Cs$_{2}$PdCl$_{4}$ (space group No. 123) by HSE06 => calculated least direct gap 3.43 eV, density 3.15 g/cm³, energy above competing phases -37 meV/atom; vs observed: density = 3.39 g/cm³ (tetragonal)
PdPt$_{2}$Cl$_{6}$ (space group No. 14) by HSE06 => calculated least direct gap 2.36 eV
Cs2LiAcBr6 (space group Fm-3m) by HSE06 => calculated least direct gap 5.55 eV
CsTlO2 (space group R-3m) by HSE06 => calculated least direct gap 2.28 eV
RbNdZnO$_{3}$ (space group No. 12) by HSE06 (remark: 4f levels left out) => calculated least direct gap 4.20 eV
Mn$_{2}$Ga$_{2}$S$_{5}$ (space group No. 164) by r²SCAN => calculated least direct gap 1.00 eV; vs observed: smallest direct gap = 1.92 eV (powder, diffuse reflectance)
LuCu$_{5}$S$_{4}$ (space group No. 10) by HSE06 => calculated least direct gap 2.30 eV
LuCuMo2O8 (space group P-1) by HSE06 => calculated least direct gap 1.96 eV